Relaxed structures from a DFT study of interstitial W in BN (P63/mmc)

They can include metastable forms and reference structures, such as a clean host or a free molecule. Learned potentials proposed many of the starting structures, and made any amorphous part.

A periodic cell (B48N48W, charge +1, net moment 1 μB), relaxed in r2SCAN+rVV10 with forces of up to 0.33 eV/Å left:
97
Lattice="3.7508 -6.4965 6.5286 -7.5016 0 6.5286 -5.001 -8.662 0" pbc="T T T"
B -1.249 -5.058 1.638
B -2.479 -7.211 1.694
N -2.503 -5.778 1.664
B -3.752 -5.045 1.7
N -3.755 -3.61 1.678
N -1.253 -3.612 1.661
B -2.511 -2.895 1.698
B 0.001 -2.915 1.687
B -3.71 -9.411 1.805
N -6.25 -7.944 1.797
N -3.751 -7.945 1.799
B -5.001 -7.178 1.806
N -5.002 -5.75 1.759
N -2.526 -1.459 1.757
N 0.002 -1.448 1.797
B -1.288 -0.747 1.802
N 1.219 -5.033 4.791
B -3.766 -12.259 4.869
N -5.01 -11.541 4.911
N -2.504 -11.549 4.901
B -7.502 -10.105 4.933
B -5.004 -10.101 4.945
B -2.501 -10.102 4.935
N -8.755 -9.38 4.9
N -6.254 -9.382 4.945
N -3.75 -9.384 4.947
N -1.249 -9.383 4.936
B -8.74 -7.935 4.864
B -6.247 -7.94 4.939
B -3.748 -7.941 4.95
B -1.253 -7.94 4.925
N -7.494 -7.218 4.898
N -4.997 -7.221 4.943
N -2.499 -7.218 4.931
N 0 -7.214 4.89
B -7.498 -5.776 4.887
B -4.999 -5.779 4.928
B -2.506 -5.774 4.926
B -0.018 -5.766 4.86
N -6.247 -5.06 4.899
N -3.753 -5.052 4.929
N -1.261 -5.048 4.903
B -6.25 -3.624 4.859
B -3.752 -3.611 4.922
B -1.259 -3.605 4.918
N -5.005 -2.887 4.891
N -2.507 -2.884 4.934
B -4.983 -1.455 4.86
W -12.49 -8.672 6.54
N -6.247 -12.276 8.139
N -4.999 -10.109 8.144
B -6.246 -9.387 8.148
B -3.754 -9.382 8.145
N -6.253 -7.942 8.143
N -3.756 -7.939 8.13
B -7.5 -7.221 8.149
B -5.004 -7.219 8.123
B -2.506 -7.22 8.134
N -7.504 -5.778 8.139
N -5.003 -5.776 8.126
N -2.499 -5.778 8.127
B -6.252 -5.058 8.139
B -3.749 -5.06 8.128
B -1.251 -5.055 8.14
B -3.771 -13.705 8.213
N -3.747 -12.273 8.182
B -7.496 -11.555 8.156
B -5.001 -11.55 8.151
B -2.502 -11.537 8.215
N -7.492 -10.112 8.171
N -2.505 -10.101 8.175
B -8.736 -9.395 8.215
B -1.255 -9.384 8.187
N -8.752 -7.947 8.186
N -1.259 -7.942 8.175
B -0.014 -7.226 8.21
N 0.002 -5.78 8.173
N -6.249 -3.611 8.174
N -3.744 -3.62 8.163
B -4.987 -2.901 8.206
N -9.974 -10.126 8.285
B -7.464 -14.413 11.272
N -8.754 -13.714 11.278
N -6.227 -13.7 11.317
N -3.75 -9.412 11.316
B -3.752 -7.984 11.268
N -5.001 -7.214 11.276
N -2.503 -7.217 11.276
B -5.045 -5.748 11.273
B -6.243 -12.265 11.377
B -8.755 -12.246 11.388
N -4.998 -11.55 11.397
N -7.502 -11.549 11.414
B -7.504 -10.103 11.437
B -5.001 -10.115 11.375
N -6.25 -9.382 11.411
B -6.272 -7.949 11.382

A periodic cell (B48N48W, charge -1, net moment 1 μB), relaxed in r2SCAN+rVV10 with forces of up to 0.43 eV/Å left:
97
Lattice="3.7508 -6.4965 6.5286 -7.5016 0 6.5286 -5.001 -8.662 0" pbc="T T T"
N -4.945 -5.777 1.453
N -6.225 -7.922 1.605
B -4.966 -7.206 1.568
B -3.719 -5.044 1.581
N -3.73 -3.596 1.637
B -3.726 -9.366 1.697
N -3.719 -7.925 1.657
B -2.47 -7.202 1.666
N -2.468 -5.76 1.655
B -1.224 -5.032 1.698
N -1.23 -3.59 1.72
B -2.479 -2.871 1.691
B 0.02 -2.864 1.693
N -2.48 -1.426 1.697
N 0.023 -1.418 1.734
B -1.227 -0.7 1.691
B -3.76 -12.238 4.832
N -5.012 -11.518 4.828
N -2.509 -11.513 4.816
B -2.51 -10.07 4.842
N -3.762 -9.35 4.845
B -7.515 -10.078 4.93
B -5.01 -10.077 4.859
N -6.26 -9.362 4.916
N -1.262 -9.344 4.87
B -3.772 -7.906 4.873
B -1.268 -7.901 4.879
N -5.021 -7.183 4.92
N -2.522 -7.182 4.86
N -0.019 -7.178 4.909
B -5.025 -5.736 4.946
B -2.523 -5.737 4.863
B -0.016 -5.739 4.874
N -3.774 -5.017 4.885
N -1.268 -5.019 4.855
N 1.237 -5.018 4.86
B -3.777 -3.565 4.928
B -1.265 -3.576 4.859
N -2.514 -2.857 4.896
N -8.76 -9.353 4.972
B -8.76 -7.915 5.009
B -6.265 -7.921 4.981
B -6.302 -3.53 5.011
N -5.006 -2.839 5.01
B -5.012 -1.409 5.014
N -7.51 -7.221 5.101
B -7.514 -5.777 5.135
N -8.749 -5.011 5.101
N -6.276 -5.016 5.122
N -7.517 -2.796 5.433
N -3.728 -12.274 7.809
B -5.003 -11.558 7.927
B -2.454 -11.561 7.947
B -3.728 -13.706 8.034
N -6.26 -12.274 7.951
N -4.977 -10.104 7.978
N -2.48 -10.106 7.986
B -7.486 -11.54 8.075
N -7.478 -10.093 8.141
B -6.228 -9.374 8.136
B -1.229 -9.374 8.14
N -3.732 -7.89 8.127
B -2.486 -7.197 8.146
N -2.485 -5.756 8.126
N 0.017 -5.761 8.104
B -3.733 -5.033 8.148
B -1.239 -5.041 8.056
N -3.736 -3.591 8.142
N -9.978 -10.088 8.211
B -8.726 -9.368 8.194
B -3.729 -9.34 8.18
N -8.722 -7.925 8.22
N -6.223 -7.931 8.209
N -1.234 -7.93 8.181
B -7.471 -7.203 8.227
B -4.975 -7.191 8.175
B 0.018 -7.203 8.181
N -7.477 -5.758 8.245
N -4.984 -5.748 8.188
B -6.231 -5.027 8.224
N -6.232 -3.587 8.238
B -4.983 -2.87 8.196
W -3.738 -10.949 9.765
N -8.758 -13.674 11.424
B -8.755 -12.233 11.378
N -7.502 -11.51 11.389
B -7.502 -10.06 11.427
B -7.507 -14.401 11.482
N -6.255 -13.675 11.473
B -6.251 -12.231 11.463
B -4.977 -10.023 11.531
N -6.273 -9.331 11.51
B -6.266 -7.899 11.51
B -5.011 -5.738 11.451
N -5.018 -7.168 11.565
N -2.508 -7.172 11.584
B -3.765 -7.891 11.719
